Simulation summary

HSE06 run on Yb2Ti2O7 (ytterbium dititanate) (Fd-3m) finished: rigidity modulus μ of the isotropic aggregate = 114 GPa, tensile modulus (isotropic) = 289 GPa, aggregate Poisson's ratio = 0.271, elastic constant C11 = 381 GPa, elastic constant C12 = 126 GPa, elastic constant C13 = 126 GPa
r2SCAN+D4 run on hexagonal pentatitanium trisilicide finished: rigidity modulus μ of the isotropic aggregate = 104 GPa, tensile modulus (isotropic) = 254 GPa, aggregate Poisson's ratio = 0.218, elastic constant C11 = 306 GPa, elastic constant C12 = 118 GPa, elastic constant C13 = 55.5 GPa [measured: shear modulus 96 GPa (single crystal, Hill average of elastic constants measured by resonance), Young's modulus 225 GPa (Mn5Si3 type), Poisson's ratio 0.22 (hexagonal D88 (Mn5Si3 type), single crystal, derived from measured single-crystal elastic constants), C11 285 GPa (hexagonal Ti5Si3, 298 K), C12 106 GPa (single crystal, rectangular parallelepiped resonance), C13 53.4 GPa (single crystal, rectangular parallelepiped resonance)]
r2SCAN+D3 run on delafossite palladium cobalt oxide finished: rigidity modulus μ of the isotropic aggregate = 97.4 GPa, tensile modulus (isotropic) = 257 GPa, aggregate Poisson's ratio = 0.318, elastic constant C11 = 359 GPa, elastic constant C12 = 136 GPa, elastic constant C13 = 144 GPa
optB88-vdW run on AlTa4C3 (P63/mmc) finished: rigidity modulus μ of the isotropic aggregate = 145 GPa, tensile modulus (isotropic) = 362 GPa, aggregate Poisson's ratio = 0.247, elastic constant C11 = 450 GPa, elastic constant C12 = 134 GPa, elastic constant C13 = 142 GPa [measured: shear modulus 132 GPa (β, 413 MAX phase), Young's modulus 324 GPa, Poisson's ratio 0.23 (β)]
RPBE run on chalcopyrite zinc silicon diphosphide (I-42d) finished: rigidity modulus μ of the isotropic aggregate = 52.3 GPa, tensile modulus (isotropic) = 128 GPa, aggregate Poisson's ratio = 0.226, elastic constant C11 = 128 GPa, elastic constant C12 = 50.2 GPa, elastic constant C13 = 55.5 GPa
r2SCAN run on cubic mercury(II) telluride (F-43m) finished: rigidity modulus μ of the isotropic aggregate = 13.9 GPa, tensile modulus (isotropic) = 37.4 GPa, elastic constant C11 = 50.5 GPa, elastic constant C12 = 35.0 GPa, elastic constant C13 = 35.0 GPa, elastic constant C33 = 50.5 GPa [measured: shear modulus 14.7 GPa, Young's modulus 39.4 GPa (290 K, Hill average from single-crystal stiffnesses), C11 53.86 GPa (single crystal, 290 K, ultrasonic), C12 36.76 GPa (single crystal, 290 K, ultrasonic)]
optB88-vdW run on ZnSe (zinc monoselenide) finished: rigidity modulus μ of the isotropic aggregate = 26.6 GPa, tensile modulus (isotropic) = 69.3 GPa, aggregate Poisson's ratio = 0.302, elastic constant C11 = 80.4 GPa, elastic constant C12 = 47.6 GPa, elastic constant C13 = 47.6 GPa [measured: shear modulus 29.1 GPa, Young's modulus 66 GPa (single crystal), Poisson's ratio 0.298 (isotropic average of measured elastic constants), C11 86.4 GPa (cubic), C12 48.8 GPa (cubic ZnS structure)]
PBEsol run on AlB2-type ScB2 (P6/mmm) finished: rigidity modulus μ of the isotropic aggregate = 205 GPa, tensile modulus (isotropic) = 458 GPa, aggregate Poisson's ratio = 0.120, elastic constant C11 = 517 GPa, elastic constant C12 = 51.0 GPa, elastic constant C13 = 73.6 GPa [measured: Young's modulus 480 GPa (experiment quoted from Levchenko et al.)]
optB86b-vdW run on R-phase bismuth iron oxide finished: rigidity modulus μ of the isotropic aggregate = 38.6 GPa, tensile modulus (isotropic) = 104 GPa, aggregate Poisson's ratio = 0.349, elastic constant C11 = 220 GPa, elastic constant C12 = 130 GPa, elastic constant C13 = 59.7 GPa [measured: C11 215 GPa (by acoustic pump-probe spectroscopy, on a single crystal)]
optB86b-vdW run on Ag (metallic silver) finished: rigidity modulus μ of the isotropic aggregate = 31.5 GPa, tensile modulus (isotropic) = 86.0 GPa, aggregate Poisson's ratio = 0.366, elastic constant C11 = 129 GPa, elastic constant C12 = 95.9 GPa, elastic constant C13 = 95.9 GPa [measured: shear modulus 30 GPa (fcc), Young's modulus 83 GPa (polycrystal, annealed, commercial purity), Poisson's ratio 0.37 (fcc, 298 K), C11 120 GPa (fcc, single crystal, 298 K), C12 93 GPa (cubic, single crystal, 298 K, adiabatic)]
r2SCAN run on B32 InLi finished: rigidity modulus μ of the isotropic aggregate = 20.1 GPa, tensile modulus (isotropic) = 51.2 GPa, aggregate Poisson's ratio = 0.271, elastic constant C11 = 47.4 GPa, elastic constant C12 = 32.3 GPa, elastic constant C13 = 32.3 GPa [measured: C11 55.89 GPa (single crystal, 293 K, ultrasonic), C12 41.69 GPa (single crystal, 293 K, ultrasonic)]
r2SCAN run on CdSb (cadmium monoantimonide) (Pbca) finished: rigidity modulus μ of the isotropic aggregate = 21.7 GPa, tensile modulus (isotropic) = 56.1 GPa, aggregate Poisson's ratio = 0.296, elastic constant C11 = 68.2 GPa, elastic constant C13 = 29.6 GPa, elastic constant C33 = 74.3 GPa
r2SCAN+rVV10 run on NdScO3 (neodymium scandium oxide) (Pnma) finished: rigidity modulus μ of the isotropic aggregate = 89.8 GPa, tensile modulus (isotropic) = 231 GPa, aggregate Poisson's ratio = 0.284, elastic constant C11 = 291 GPa, elastic constant C12 = 118 GPa, elastic constant C13 = 136 GPa
SCAN run on CeRhAs (Pnma) finished: rigidity modulus μ of the isotropic aggregate = 36.7 GPa, tensile modulus (isotropic) = 99.6 GPa, aggregate Poisson's ratio = 0.358, elastic constant C11 = 126 GPa, elastic constant C12 = 63.7 GPa, elastic constant C13 = 89.2 GPa
BEEF-vdW run on spessartine (Al2Mn3Si3O12) finished: rigidity modulus μ of the isotropic aggregate = 83.9 GPa, tensile modulus (isotropic) = 214 GPa, aggregate Poisson's ratio = 0.276, elastic constant C11 = 275 GPa, elastic constant C12 = 102 GPa, elastic constant C13 = 102 GPa [measured: shear modulus 96.3 GPa (spessartite, garnet, single crystal, 298 K, 95 mol% spessartite), Poisson's ratio 0.274 (garnet, 298 K, Hill average from single-crystal constants, resonance), C11 310 GPa (295 K, Brillouin scattering), C12 113.5 GPa (spessartite, garnet, single crystal, 298 K, 95 mol% spessartite)]
vdW-DF-cx run on AlN (aluminium nitride) finished: rigidity modulus μ of the isotropic aggregate = 120 GPa, tensile modulus (isotropic) = 299 GPa, aggregate Poisson's ratio = 0.250, elastic constant C11 = 378 GPa, elastic constant C12 = 135 GPa, elastic constant C13 = 104 GPa [measured: shear modulus 130 GPa, Young's modulus 310 GPa (hexagonal), Poisson's ratio 0.25 (ceramic, hot-pressed), C11 410 GPa, C12 140 GPa (hexagonal, single crystal, extracted by fitting measured SAW data, surface acoustic wave velocities), C13 99 GPa (wurtzite, 298 K)]
PBE run on CaSnO3 (Pnma) finished: rigidity modulus μ of the isotropic aggregate = 77.3 GPa, tensile modulus (isotropic) = 196 GPa, aggregate Poisson's ratio = 0.271, elastic constant C11 = 265 GPa, elastic constant C12 = 87.5 GPa, elastic constant C13 = 101 GPa [measured: shear modulus 88 GPa (powder, ultrasonic interferometry)]
optB86b-vdW run on InNbO4 (P2/c) finished: rigidity modulus μ of the isotropic aggregate = 63.3 GPa, tensile modulus (isotropic) = 169 GPa, aggregate Poisson's ratio = 0.333, elastic constant C11 = 245 GPa, elastic constant C12 = 142 GPa, elastic constant C13 = 142 GPa
B3LYP run on B1 rubidium fluoride finished: rigidity modulus μ of the isotropic aggregate = 13.9 GPa, tensile modulus (isotropic) = 35.4 GPa, aggregate Poisson's ratio = 0.272, elastic constant C11 = 51.4 GPa, elastic constant C12 = 13.1 GPa, elastic constant C13 = 13.1 GPa [measured: shear modulus 12.7 GPa (single crystal, Voigt-Reuss-Hill average of single-crystal constants), Young's modulus 33.35 GPa (NaCl structure, polycrystal, 298 K, Voigt-Reuss-Hill average of single-crystal constants, from single-crystal elastic constants), Poisson's ratio 0.303 (rock salt, single crystal, 300 K, Hill average from single-crystal constants, ultrasonic pulse), C11 57 GPa (rock salt, single crystal), C12 13.95 GPa (300 K)]
BLYP run on L12 ScAl3 (Pm-3m) finished: rigidity modulus μ of the isotropic aggregate = 55.3 GPa, tensile modulus (isotropic) = 133 GPa, aggregate Poisson's ratio = 0.203, elastic constant C11 = 158 GPa, elastic constant C12 = 32.9 GPa, elastic constant C13 = 32.9 GPa [measured: shear modulus 68 GPa, Young's modulus 166 GPa (295 K), Poisson's ratio 0.22 (L1_2, 298 K)]
PBEsol run on rock-salt LaS (Fm-3m) finished: rigidity modulus μ of the isotropic aggregate = 42.4 GPa, tensile modulus (isotropic) = 110 GPa, aggregate Poisson's ratio = 0.297, elastic constant C11 = 220 GPa, elastic constant C12 = 25.5 GPa, elastic constant C13 = 25.5 GPa
rev-vdW-DF2 run on AlB2-type zirconium boride (P6/mmm) finished: rigidity modulus μ of the isotropic aggregate = 232 GPa, tensile modulus (isotropic) = 528 GPa, aggregate Poisson's ratio = 0.137, elastic constant C11 = 564 GPa, elastic constant C12 = 58.9 GPa, elastic constant C13 = 126 GPa [measured: shear modulus 220 GPa (ceramic), Young's modulus 500 GPa (298 K, common value for TiB2, ZrB2 and HfB2), Poisson's ratio 0.15 (hexagonal), C11 567.8 GPa (single crystal, 300 K), C12 56.9 GPa (single crystal, 300 K), C13 121 GPa (hexagonal)]
PBE run on cubic cadmium(II) selenide (F-43m) finished: rigidity modulus μ of the isotropic aggregate = 15.1 GPa, tensile modulus (isotropic) = 40.7 GPa, aggregate Poisson's ratio = 0.349, elastic constant C11 = 56.4 GPa, elastic constant C12 = 38.9 GPa, elastic constant C13 = 38.9 GPa [measured: CdSe (F-43m): Young's modulus 53 GPa (film, on GaSb (211)B substrate, nanoindentation); CdSe (P63mc): shear modulus 15.3 GPa, Poisson's ratio 0.37]
r2SCANh run on Pb5Ge3O11 (PGO) (P3) finished: rigidity modulus μ of the isotropic aggregate = 23.3 GPa, tensile modulus (isotropic) = 57.9 GPa, aggregate Poisson's ratio = 0.242, elastic constant C11 = 69.3 GPa, elastic constant C12 = 25.5 GPa, elastic constant C13 = 15.5 GPa [measured: shear modulus 23.91 GPa (trigonal, single crystal, 298 K, Hill average of single-crystal constants, adiabatic, resonance), Poisson's ratio 0.248 (trigonal, single crystal, 298 K, Hill average of single-crystal constants, adiabatic, resonance), C11 67.8 GPa (298 K, ultrasonic pulse superposition), C12 25.7 GPa (298 K, ultrasonic), C13 18.9 GPa (298 K, ultrasonic)]